## CsMgBr3 (space group P63/mmc), (10-10) surface, 19.6 Å film
HISS results
E_vac − E_VBM: 7.01 eV

## ordered W0.5Mo0.5 (111) (space group Fd-3m), film 7.3 angstroms in thickness
HSE06 results
DOS within ~0.2 eV of EF: 0.606 states/eV per atom

## CoNi2Cu4 (space group Immm)
PBEsol results
lattice parameter along the a axis: 2.468 angstrom
b: 3.577 angstrom
lattice parameter c: 17.27 angstrom
mass per unit volume: 9.378 g/cc
mean distance to the closest neighbouring atom: 2.451 angstrom
mean nearest-neighbour (NN) distance of nickel for a coordination number of 12: 2.488 angstrom

## AgInS2 (space group Pna21), (100) surface, 3.5 Å film
PBEsol results
surface energy σ: 0.35 J/m^2

## Fe3B (space group Pnma), (010) surface, 9.8 Å film
HSE12s results
magnetization M: 2.15 μ_B/atom

## BaMgAsH (100) (space group P4/nmm), film 11.0 angstroms in thickness
HSE06 results
electron affinity χ: 2.11 eV

## rock-salt CdS, Ca-for-Cd substitution (Ca_Cd), substituted fraction x = 1/16
HSE06 results
computed largest energy gap near the Fermi level: 1.203 eV
computed E_LUMO − E_HOMO: 1.203 eV
lab value: undoped CdS (P63mc): band gap 2.42 eV (bulk)

## LiYS2 (001) (space group I41/amd), film 11.0 angstroms in thickness
EV93 results
computed min. direct gap: 2.519 eV

## Nb2Mn3Pt (space group R-3m)
r2SCAN results
DOS within ~0.4 eV of EF: 0.952 states/eV per atom

## Fe4Co5 (100) (space group I4/mmm), film 8.4 angstroms in thickness
EAM (force field) results
surface energy σ: 1.98 J/m^2

## Sr2CaWN4 (space group Pmn21)
PBEsol results
computed largest energy gap near the Fermi level: 2.133 eV
computed E_LUMO − E_HOMO: 2.133 eV

## Ta10Nb (space group C2/m)
SevenNet-l3i5 (machine-learned potential) results
formation energy from the elements: 0.00 eV per atom

## Y6Rh5Cu (space group Cmmm)
r2SCAN results
lattice parameter along the a axis: 4.809 angstrom
b: 14.47 angstrom
lattice parameter c: 6.921 angstrom
mass per unit volume: 7.665 g/cc
mean distance to the closest neighbouring atom: 2.951 angstrom
shortest nearest-neighbor distance: 2.944 angstrom

## Ir8Rh, (100) film, ~8 Å thick ({110} of the parent cubic lattice), outermost Ir replaced by Co
PBEsol results
mean distance to the closest neighbouring atom: 2.483 angstrom
thickness between the outermost atoms: 6.228 angstrom
substituent–host nearest-neighbor distance in the film: 2.444 angstrom

## YScGa (100) (space group P4/nmm), film 12.7 angstroms in thickness
LDA results
remark: doubtful: it includes the strain energy of another functional's geometry
surface energy σ: 1.29 J/m^2

## rock-salt VN (space group Fm-3m)
GFN1-xTB (tight binding) results
atomic volume: 8.3 Å^3/atom
lab value: volume 8.77 Å³/atom (diffraction)

## B2 IrAl (space group Pm-3m)
r2SCAN+rVV10 results
DOS within ~0.4 eV of EF: 0.332 states/eV per atom

## LaSbP2 (010) (space group Cm), film 15.9 angstroms in thickness
LAK results
E_vac − E_VBM: 4.46 eV

## InAl2B3N6 (space group Cm), neutral N monovacancy (V_N) (site 1 of 6), 36-atom cell, μi = μi(pure element)
r2SCAN results
formation energy: 3.70 eV

## Ca2Zn3InGa4 (space group P-4m2)
HSE06 results
DOS within ~0.4 eV of EF: 0.263 states/eV per atom

## Zr2Ti3RuN6 (space group C2/m), (010) surface, 4.6 Å film
r2SCAN results
surface energy σ: 2.75 J/m^2

## Zr3Pd3NiAs4 (space group Pm)
r2SCAN results
lattice parameter along the a axis: 6.625 angstrom
b: 3.903 angstrom
lattice parameter c: 7.526 angstrom

## LaPdGa (space group P31m), In-for-Ga substitution (In_Ga), substituted fraction x = 1/9
rev-vdW-DF2 results
DOS within ~0.4 eV of EF: 0.626 states/eV per atom

## Li3BrI2 (space group Imm2)
HSE12s results
computed min. direct gap: 5.335 eV

## PtGe2 (110) (space group Pnnm), film 8.5 angstroms in thickness
PET-OMat-S (machine-learned potential) results
surface energy σ: 0.93 J/m^2

## Ti2Ru3Ga (space group P4/mmm)
PBEsol results
formation energy from the elements: -0.67 eV per atom

## Ti5Ru6As, (001) film, film thickness ~13 Å, plane indexed on the ordered lattice
HSE06 results
computed electronic band gap: 0.00 eV

## Ca4GeS5, (100) film, film thickness ~9 Å, plane indexed on the ordered lattice, Cd replacing the outermost Ca atoms
AM05 results
electron affinity χ: 3.53 eV

## NiSn (space group P6/mmm), (10-11) surface, 8.3 Å film
HSE06 results
remark: doubtful: it includes the strain energy of another functional's geometry
surface energy σ: 1.28 J/m^2

## Ru2Co3, (001) film, about 13 Å thick ({110} on the underlying cubic axes), with Ir for the outermost Ru
PBEsol results
work function: 5.01 eV

## IrNiSi (space group F-43m), Zn-for-Si substitution (Zn_Si), substituted fraction x = 1/8
r2SCAN+SOC results
remark: doubtful
substitutional energy: 2.80 eV

## WAlO4 (space group C2/m), Hf substituting for W, 1 in 8
PBEsol results
substitutional energy: -3.17 eV